DFT results

formula & space group & case & expt. & functional & remark & result \\
\hline
Cs2PtHgBr6 & I4/mmm & - & - & DFT (PBEsol) & without LO-TO splitting & highest-frequency Γ mode without LO–TO splitting 226 cm-1 \\
Y3AuAl3Si2 & P31m & neutral Si vacancy, 27-atom cell, from the pure elements & - & rMS-RPBEl & doubtful: it includes the strain energy of another functional's geometry & energy of formation 1.78 eV \\
coesite (silica) & - & substitutional Mg impurity at the Si site (Mg_Si) (site 2 of 2), 1 in 8 & - & hybrid DFT (HSE06) & - & length of lattice vector a 7.417 Å; unit-cell edge length b 12.33 Å; c-axis lattice parameter 7.435 Å; doped-site bond distance d_avg, averaged over the 4 nearest neighbours 1.916 Å; relative change in mean atomic volume 5.559 % \\
NbV5MoMn & Amm2 & - & - & DFT (PBEsol) & - & N(E) within ~0.4 eV of EF 1.077 states/eV per atom; E_mix (ref. Nb6MoMn and V6MoMn, both Cmmm) 31.02 meV per atom \\
Ba5Al5P & P-6m2 & - & - & r2SCAN+SOC & - & N(E) within ~0.4 eV of EF 0.367 states/eV per atom \\
Sc2Ni3Zn & P63/mmc & - & - & DFT (PBEsol) & - & cell volume per atom 13.8 Å^3/atom \\
Ti4TaFe5 & P4/mmm & (110) surface plane, 4.2 Å film & - & DFT (r2SCAN) & doubtful & surface energy per unit area 2.32 J m-2 \\
ordered Hf1.5Zr0.5N & P-3m1 & substitutional F impurity at the N site (F_N) (next to 6 Hf), 1 in 12 & - & SevenNet-0 (machine-learned potential) & - & energy of substitution 0.72 eV \\
InAl5As6 & C2 & - & - & PET-OMAD-S (machine-learned potential) & - & E_f -0.39 eV per atom \\
ZnGePAs & Cc & (010) surface plane, 7.8 Å film & - & hybrid DFT (HSE06) & - & surface energy per unit area 0.73 J m-2 \\
rock-salt silver chloride & - & - & volume = 21.33 Å³/atom (diffraction) & DFT (LDA) & - & cell volume per atom 19.5 Å^3/atom \\
SrPdPO5 & C2/c & Ir substituting for Pd, 1 in 4 & - & DFT (r2SCAN) & - & length of lattice vector a 6.393 Å; unit-cell edge length b 10.69 Å; c-axis lattice parameter 6.871 Å; doped-site bond distance d_avg, averaged over the 4 nearest neighbours 1.882 Å; relative change in mean atomic volume 3.066 % \\